Computed values

When MgZn3O4 (Cc) (-2% biaxial strain in the (001) plane) is calculated with LDA, the me* is 0.23 m_0.
We ran PBE on Fe3Ni2 (P4/mmm, no. 123) (+0.75% biaxial strain in the (100) plane) and found that its volume is 11.5 Å3/atom.
When Pb2ZrSnO6 (Cm) (+2.4% biaxial strain in the (001) plane, other dimensions held) is calculated with LAK, the calculated band gap is 3.11 eV.
When Ta2NbN3 (Pmc21) (+1.5% biaxial strain in the (100) plane, other dimensions held) is calculated with PBE, the nearest-neighbor distance averaged over all atoms is 2.107 Å, the smallest first-neighbour distance of nitrogen is 2.054 Å and the maximum first-shell bond length around nitrogen is 2.210 Å.
We ran LDA on WO3 (Pm-3m) and found that its volume is 13.6 Å3/atom. Experimentally, WO3 (P21/c) has a volume of 13.24 Å³/atom (diffraction).
When CdHg2Te3 (Imm2, no. 44) (-3% biaxial strain in the (010) plane) is calculated with Stillinger-Weber (force field), the strain energy Es is 13.15 meV per atom and the mean biaxial stress (tension positive) is -2.088 GPa.
We ran PBE on SnSi2Ge3 (Cc, no. 9) (-0.75% biaxial strain in the (001) plane) and found that its harmonic average of the effective mass of holes over crystal directions is 0.080 m_0, its strain energy Es is 1.466 meV per atom and its mean biaxial stress (tension positive) is -1.205 GPa.
We ran r2SCAN on CeZnCuO4 (I4mm, no. 107) and found that its D_calc is 6.579 g cm⁻³, its nearest-neighbor distance averaged over all atoms is 2.034 Å, its lattice constant a is 3.835 Å, its length of lattice vector c is 11.43 Å and its mean bond length between the Zn site and its 8 nearest neighbours is 2.497 Å.
We ran PBEsol on Mg3GaN (Pm-3m, no. 221) and found that its calculated band gap is 0.00 eV.
When lithium nitrate (R3m, no. 160) is calculated with PBE, the me* is 2.62 m_0.
When La2Mn3AuSi4 (P-4m2, no. 115) (+0.5% biaxial strain in the (001) plane) is calculated with PET-OMat-S (machine-learned potential), the volume is 17.9 Å3/atom.
We ran PET-OMAD-S (machine-learned potential) on Y2Sc2GaN5 (I4/mmm, no. 139) and found that its lowest optical phonon frequency at Γ (imaginary shown as negative) is -186.4 cm-1.
We ran optB86b-vdW on V2Te3 (R-3, no. 148) (-2% biaxial strain in the (0001) plane) and found that its average DOS within approximately ±0.2 eV of the Fermi level is 1.095 states/eV per atom, its spin polarisation in the vicinity of the Fermi level is 76.36 % and its largest local spin magnetic moment μ_spin is 1.966 Bohr magnetons.
When Mn3Ni3Sn2 (P4mm) is calculated with PBEsol, the D_calc is 9.065 g cm⁻³, the nearest-neighbor distance averaged over all atoms is 2.608 Å, the lattice constant a is 3.760 Å, the length of lattice vector c is 7.492 Å and the mean bond length between the Ni site and its 12 nearest neighbours is 2.641 Å.
When Nb3WO8 (Cmmm, no. 65) is calculated with LDA (remark: doubtful: it includes the strain energy of another functional's geometry), the E_form is -2.78 eV per atom.
We ran PBE on cubic lanthanum ferrite and found that its average DOS within approximately ±0.2 eV of the Fermi level is 0.478 states/eV per atom, its spin polarisation in the vicinity of the Fermi level is -54.61 % and its largest local spin magnetic moment μ_spin is 2.727 Bohr magnetons. In experiments on LaFeO3 (Pnma), the ordered moment is 4.6 μB (for Fe).
We ran RPBE on calcium hydride chloride (P63/mmc, no. 194) and found that its volume is 18.5 Å3/atom. In the lab, CaHCl (P4/nmm) shows a volume of 16.96 Å³/atom (diffraction).
We ran PET-OMAD-S (machine-learned potential) on Pb6SeTe5 (C2/m) (-1.2% biaxial strain in the (100) plane) and found that its volume is 32.3 Å3/atom.
When bcc vanadium is calculated with PBE, the volume is 13.6 Å3/atom. Experiment gives it a volume of 13.94 Å³/atom (diffraction).
When ordered Mo0.5W0.5O3 (Amm2, no. 38) (-0.8% biaxial strain in the (001) plane) is calculated with LDA (remark: doubtful: it includes the strain energy of another functional's geometry), the strain energy Es is 0.090 meV per atom.
When ordered Ge0.5Si0.5O2 (P21/c, no. 14) (+1.5% uniaxial strain along [001]) is calculated with rigid-ion Morse (force field), the volume is 8.9 Å3/atom.
When MoSb (P-6m2, no. 187) is calculated with LDA, the average DOS within approximately ±0.2 eV of the Fermi level is 0.465 states/eV per atom and the mean carrier speed at the Fermi energy is 5.426 10⁵ m/s.
We ran MS2 on cubic cobalt(II) oxide (Fm-3m, no. 225) (remark: not the ground state) and found that its average DOS within approximately ±0.2 eV of the Fermi level is 2.207 states/eV per atom, its mean carrier speed at the Fermi energy is 1.189 10⁵ m/s, its spin polarisation in the vicinity of the Fermi level is -71.76 % and its largest local spin magnetic moment μ_spin is 2.398 Bohr magnetons. Measurements on it find an ordered moment of 3.8 μB (for Co, bulk).
When Ag5InSnSb (Pmm2) (+3% biaxial strain in the (001) plane) is calculated with PBEsol, the average DOS within approximately ±0.2 eV of the Fermi level is 0.285 states/eV per atom and the mean biaxial stress (tension positive) is 2.396 GPa.
When ordered Sc0.75Al0.25N (C2/m, no. 12) (-1.6% biaxial strain in the (001) plane) is calculated with PBEsol, the lowest optical phonon frequency at Γ (imaginary shown as negative) is 189.7 cm-1.
When Lu2AsPO8 (I-4m2, no. 119) (+1.6% biaxial strain in the (100) plane) is calculated with PBEsol, the mean biaxial stress (tension positive) is 5.708 GPa.
We ran r2SCAN on Fe3Co5 (Pmm2, no. 25) (+1.5% uniaxial strain along [001]) and found that its calculated band gap is 0.00 eV.
We ran PBEsol on MoVSe4 (Pc) and found that its volume is 19.7 Å3/atom.
When trigonal tellurium (-2% biaxial strain in the (0001) plane) is calculated with PBE+D4, the strain energy Es is 3.857 meV per atom and the mean biaxial stress (tension positive) is -0.997 GPa.
When L12 MnNi3 (Pm-3m) (+1% biaxial strain in the (111) plane) is calculated with MEAM (force field), the strain energy Es is 2.204 meV per atom and the mean biaxial stress (tension positive) is 3.052 GPa.
When Re2ZnAl (P4/mmm, no. 123) is calculated with PBEsol, the volume is 14.3 Å3/atom.
When ordered Sn0.5Si0.5O2 (C2, no. 5) (-2.4% biaxial strain in the (010) plane) is calculated with PBE+D3(BJ), the me* is 0.58 m_0.